We ran r2SCAN meta-GGA on CsLuCl2Br2 (R3m, #160) (at 1.5 GPa) and found that its volume is 32 Å³/atom.
We ran HSE06 hybrid DFT on lead mercury zinc sulfide (Pb3HgZnS5) (R3m, #160) and found that its volume is 30 Å³/atom.
When the Zr-Rh-Ga compound Zr3Rh2Ga4 (P-6, #174) is calculated with HSE06 hybrid DFT, the volume is 17 Å³/atom.
When Cr2Fe (Cmcm) is calculated with r2SCAN meta-GGA, the volume is 11 Å³/atom.
We ran r2SCAN meta-GGA on Ca4As2HBr (R3m) (R3m order with 30% unlike pairs) and found that its volume is 26 Å³/atom.
We ran SevenNet-0 (machine-learned potential) on the Zn-Ni compound Zn7Ni (Fm-3m, #225) and found that its volume is 14 Å³/atom.
We ran PET-MAD-S 1.6 (machine-learned potential) on Au2Pb3 (P63/mmc) (-0.5% biaxial strain in the (0001) plane) and found that its volume is 27 Å³/atom.
We ran rSCAN on SrPdAs2O6 (R3m, #160) and found that its volume is 17 Å³/atom.
We ran SevenNet-l3i5 (machine-learned potential) on VTaNbN3 (P3m1) (at 3 GPa) and found that its volume is 10 Å³/atom.
We ran r2SCAN meta-GGA on LaScAl2O6 (P-3m1) (+1.5% uniaxial strain along [11-20]) and found that its volume is 12 Å³/atom.
When the Pd-Co-Al compound Pd6CoAl2 (Fmmm, #69) is calculated with GGA-PBEsol, the volume is 14 Å³/atom.
We ran r2SCAN meta-GGA on BaPbHfNbO6 (I-4m2, #119) and found that its volume is 14 Å³/atom.
When TaNb2WSe8 (P-6m2) is calculated with GFN1-xTB (tight binding), the volume is 18 Å³/atom.
When manganese gold selenide (MnAuSe4) (P2/m, #10) (FM configuration) is calculated with GGA-PBEsol, the volume is 21 Å³/atom.
When ordered ScAl3As0.5P1.5 (Amm2, #38) is calculated with PET-OMAD-S (machine-learned potential) (remark: doubtful: it relaxed to a cell whose proportions differ from the given one's by over 8%), the volume is 17 Å³/atom.
When TiIr (Pm-3m) is calculated with SevenNet-0 (machine-learned potential), the volume is 15 Å³/atom. In the lab, TiIr (P4/mmm) shows a volume of 14.74 Å³/atom (diffraction).